Formula	Space group	Case	Theory	Result	measured
pyrite-type PtN$_2$	-	fluorine replacing nitrogen, 1 in 16	r2SCAN meta-GGA	cell length a 4.863 Å; mean nearest-neighbor distance d$_{NN}$ of the dopant site 2.092 Å; relative variation of the volume per atom 2.706 %	-
LaBiTe	Pnma	-	r2SCAN meta-GGA	cell length a 8.168 Å; lattice constant b 4.461 Å; lattice constant c 10.98 Å; mass per unit volume 7.897 g cm⁻³; average nearest-neighbor distance ⟨d$_{NN}$⟩ 3.219 Å; closest atom–atom distance 3.039 Å	-
CaGe$_2$O$_5$	P-1	-	DFT (PBEsol)	cell length a 5.419 Å; lattice constant b 5.553 Å; lattice constant c 6.889 Å; mass per unit volume 4.836 g cm⁻³; average nearest-neighbor distance ⟨d$_{NN}$⟩ 1.844 Å; mean nearest-neighbour (NN) distance of calcium for a coordination number of 8 2.473 Å	c = 6.862 Å (powder X-ray diffraction, on the paper's own axes); CaGe2O5 (phase not stated): density 4.86 g/cm³
Pt$_5$PdZn$_2$	Pbam	copper replacing zinc, 1 in 8	r2SCAN meta-GGA	cell length a 5.488 Å; lattice constant b 11.00 Å; lattice constant c 3.894 Å; ⟨d$_{NN}$⟩ (dopant site, 12-fold coordination) 2.742 Å; relative variation of the volume per atom -0.284 %	-
Pu$_2$Rh$_2$In	P4/mbm	-	DFT (PBEsol)	cell length a 7.417 Å; lattice constant c 3.666 Å; mass per unit volume 13.32 g cm⁻³; average nearest-neighbor distance ⟨d$_{NN}$⟩ 2.781 Å; closest atom–atom distance 2.759 Å	-
BaRu$_2$O$_6$	P-31m	chlorine replacing oxygen, 16.7% Cl	r2SCAN meta-GGA	cell length a 5.448 Å; lattice constant c 5.660 Å; ⟨d$_{NN}$⟩ (dopant site, 2-fold coordination) 2.529 Å; relative variation of the volume per atom 7.899 %	-
Ge$_5$Si$_2$C	Cmm2	-	r2SCAN meta-GGA	cell length a 7.495 Å; lattice constant b 7.561 Å; lattice constant c 5.323 Å	-
WOBr$_2$I$_2$	C2/m	sulfur replacing bromine, 25% S	r2SCAN+rVV10	cell length a 13.28 Å; lattice constant b 3.735 Å; lattice constant c 9.046 Å; mean nearest-neighbor distance d$_{NN}$ of the dopant site 2.126 Å; relative variation of the volume per atom -1.716 %	-